Calculated properties

Within r2SCAN, NaFeAs (P4/nmm) is found to have a density of 4.51 g/cm3 and a cohesive energy per atom of 3.28 eV per atom.
BeGaSiP3 (R3m) was studied in r2SCAN+rVV10, where its density equals 3.09 g/cm3, its energy relative to competing phases equals 134 meV per atom, its cohesive energy per atom equals 4.07 eV per atom and its electronic density of states at the Fermi level N(E_F) equals 0.03 per eV per atom.
Within r2SCAN, Co3Ge7 (Im-3m) is found to have a density of 7.90 g/cm3, an energy relative to competing phases of 102 meV per atom, a cohesive energy per atom of 4.09 eV per atom and an electronic density of states at the Fermi level N(E_F) of 0.17 per eV per atom.
NaYV2O6 (Pmc21) (double counting: following, bands: r2scan, kelvin: 600) was studied in r2SCAN+DMFT at 600 K, paramagnetic, where its E_g (DMFT, paramagnetic) equals 0.0 eV, its maximum persistent local magnetic moment along one axis in the paramagnetic state (DMFT) equals 0.50 μ_B and its largest instantaneous local magnetic moment along one axis from DMFT equals 1.56 μ_B.
Zr3O2N2I2 (P-3m1) was studied in r2SCAN+rVV10, where its mean atomic volume equals 17.6 Å³ per atom.
Within DD-r2SCANH with spin-orbit coupling, TiMoCo2Ge2 (P-4m2) is found to have a DD-r²SCANH direct–fundamental gap difference E_g,dir − E_g of 0.72 eV.
Sc3AsO6 (Pbca) was studied in r2SCAN+rVV10, where its density equals 4.12 g/cm3, its energy relative to competing phases equals 113 meV per atom and its cohesive energy per atom equals 6.43 eV per atom.
Within r2SCAN, bismuth niobate (P213) is found to have a density of 6.37 g/cm3, an energy relative to competing phases of 106 meV per atom and a cohesive energy per atom of 5.54 eV per atom. Experimentally, BiNbO4 (phase not stated) has a density of 7.297 g/cm³ (from XRD lattice parameters).
ThAg2P2 (P-3m1) was studied in r2SCAN, where its density equals 8.03 g/cm3, its energy relative to competing phases equals 2 meV per atom and its cohesive energy per atom equals 4.46 eV per atom.
Within r2SCAN, Zr5Co3C (P4/mmm) is found to have a G of 73 GPa and an E-modulus of 187 GPa.
Within r2SCAN+U, nickel pyrovanadate (C2/c) is found to have a mean atomic volume of 13.2 Å³ per atom. Experiment gives Ni2V2O7 (P21/c) a volume of 11.33 Å³/atom (diffraction).
Within r2SCAN+U, iron(II) chromate (I41md) is found to have a mean atomic volume of 9.7 Å³ per atom.
Within r2SCAN+U, cesium diuranate (C2/m) is found to have a density of 6.48 g/cm3 and an energy relative to competing phases of 0 meV per atom.
Within r2SCAN, MnCoIr2 (P63/mmc) is found to have a net magnetization of 0.00 μB/atom.
aluminium tantalate (I41md) was studied in HSE06, where its mean atomic volume equals 10.3 Å³ per atom. Experiment gives AlTaO4 (C2/m) a volume of 11.73 Å³/atom (diffraction).
Within r2SCAN+rVV10, a (010)-oriented InSn3Sb surface (Imma) is found to have a surface energy per unit area of 0.58 J/m^2.
Within r2SCAN, CuZn2O3 (Imm2) is found to have a mean atomic volume of 10.1 Å³ per atom.
Within the RPA on the spins' coupling (on r2SCAN+U's orbitals), (H3O)FeO(AsF6)2 (Pnma) is found to have an E_AFM − E_FM (RPA) of -229 meV per magnetic atom and a RPA superexchange coupling across one anion of -114.4 meV.
Within r2SCAN, Ag2(NO3)F (P-6m2) is found to have a mean atomic volume of 14.3 Å³ per atom.
Y4Co3Ni (Cc) was studied in r2SCAN (remark: not an altermagnet, but too close in energy to one to be ranked), where its maximum spin polarization of the current over all directions equals 0.00 %, its largest altermagnetic band splitting equals 0.00 eV and its mean altermagnetic band splitting equals 0.000 eV.
Within r2SCAN+rVV10, BaPbSn (P-3m1) is found to have a bulk modulus B_0 of 36 GPa.
TaO2 (Immm) was studied in r2SCAN+rVV10, where its G equals 108 GPa and its E-modulus equals 268 GPa.
Within r2SCAN, harmonic, InPaO4 (C2/c) is found to have a r2SCAN-calculated lowest optical vibrational frequency at Γ (minus sign for imaginary modes) of 103 cm-1, a r2SCAN frequency of the highest-lying Γ phonon before the LO-TO correction of 656 cm-1, a r2SCAN minimum phonon frequency ω_min over cell-doubling modes (< 0 if imaginary) of 60 cm-1, a largest-magnitude imaginary frequency in the r2SCAN phonon spectrum (shown as negative, 0 if none) of 0 cm-1, an ω_max (r2SCAN) of 664 cm-1 and a phonon DOS centroid (r2SCAN) of 317 cm-1.
InSbTe2 (R-3m) was studied in r2SCAN+rVV10, where its mean atomic volume equals 31.3 Å³ per atom.